[vdW-DF-cx] Sb2SeTe2 in R3m, -1% uniaxial strain along [11-20]: cell volume per atom = 31 Å³/atom; vs experiment: unstrained Sb2SeTe2 (R-3m): volume = 30.32 Å³/atom (302 K, diffraction)
[PBE] Y2Sc5BN8 in P3m1, at 9 GPa: cell volume per atom = 13 Å³/atom
[LDA] GaInAsN in P3m1 (remark: without LO-TO splitting): highest phonon wavenumber at q = 0 (without LO–TO splitting) = 483 cm^-1
[SevenNet-0 (machine-learned potential)] hcp Cu in P63/mmc, -0.8% biaxial strain in the (0001) plane: E_strained − E_unstrained = 1.020 meV per atom, mean in-plane normal stress in the tension-positive convention = -1.754 GPa
[vdW-DF] Na₂Au₂TeSe in Amm2: cell volume per atom = 27 Å³/atom
[r2SCAN] magnesium cobalt vanadium oxide (MgCoVO₄) in Pnma: magnetization M = 0.0 μB per atom
[PET-MAD-S 1.6 (machine-learned potential)] Zr₂Mo₂C₃Si in P6₃mc: ΔH_f = -0.5 eV per atom
[LDA] SiSn in I4̄m2: cell volume per atom = 21 Å³/atom
[PBEsol] osbornite (titanium mononitride), (110) in-plane biaxial strain of +2% (remark: without LO-TO splitting): highest phonon wavenumber at q = 0 (without LO–TO splitting) = 522 cm^-1
[PBE] WAl₅ intermetallic in P6₃22: cell volume per atom = 15 Å³/atom
[revPBE] calcium titanium tin oxide (Ca₂TiSnO₆) in P4mm (remark: doubtful: it includes the strain energy of another functional's geometry): ΔH_f = -2.4 eV per atom
[TASK] Cd2HgSeTe2 in I-4m2: calculated E_gap = 1.1 eV
[PBEsol] tungsten molybdenum silicide (W₃MoSi₈) in C2/m, under 10 GPa pressure: average DOS within approximately ±0.4 eV of the Fermi level = 0.115 states/eV per atom
[PET-OMat-S (machine-learned potential)] Na₂MgSn intermetallic in P6₃/mmc, (0001) biaxial strain, ε_∥ = +3%, ε_⊥ = 0: softest optical mode frequency at q = 0 (negative if unstable) = 44.27 cm^-1
[PBEsol0] hafnia in Pbca: calculated direct band gap = 6.664 eV; vs experiment: HfO2 (phase not stated): smallest direct gap = 5.9 eV
[SevenNet-0 (machine-learned potential)] Si₃Sb₄ in P6₃: softest optical mode frequency at q = 0 (negative if unstable) = 30.43 cm^-1
[SevenNet-l3i5 (machine-learned potential)] lanthanum nickel titanium oxide (La₂NiTiO₆) in P4/mmm (remark: without LO-TO splitting): highest phonon wavenumber at q = 0 (without LO–TO splitting) = 657 cm^-1
[PBE] Tb₁₂Mn₆Pb intermetallic in Im3̄: ΔH_f = 0.0 eV per atom
[PET-MAD-S 1.6 (machine-learned potential)] tin lead silicide (SnPb₄Si) in P3m1, under 1.5 GPa pressure: cell volume per atom = 35 Å³/atom
[PBEsol] W₂GeSi₃ in Cm, +1% uniaxial strain parallel to [001]: average DOS within approximately ±0.2 eV of the Fermi level = 0.115 states/eV per atom, E_strained − E_unstrained = 1.537 meV per atom, stress along the uniaxial loading direction (positive for tension) = 3.620 GPa
[CHGNet 0.3.0 (machine-learned potential)] L10 PtZn, under 6 GPa pressure (remark: doubtful: it relaxed to a cell whose proportions differ from the given one's by over 8%; without LO-TO splitting): highest phonon wavenumber at q = 0 (without LO–TO splitting) = 163 cm^-1
[r2SCAN] indium aluminum oxide (InAlO₃) in R3c (remark: doubtful): hole effective mass (harmonic mean over directions) = 2.759 m_e
[PBEsol] Mo₂S₃Se, ultrathin sheet, biaxial in-plane strain ε = +1%: average nearest-neighbour interatomic distance = 2.416 Å, thickness t measured between outermost atomic centres = 3.250 Å, minimum first-shell distance around Mo = 2.390 Å, d_max from Mo to its first coordination shell = 2.523 Å
[PBEsol] Fe₅PtNi₄ intermetallic in P4/mmm, sheared by +3.6% between the [100] and [001] axes: average nearest-neighbour interatomic distance = 2.460 Å, minimum first-shell distance around Fe = 2.450 Å, d_max from Fe to its first coordination shell = 2.690 Å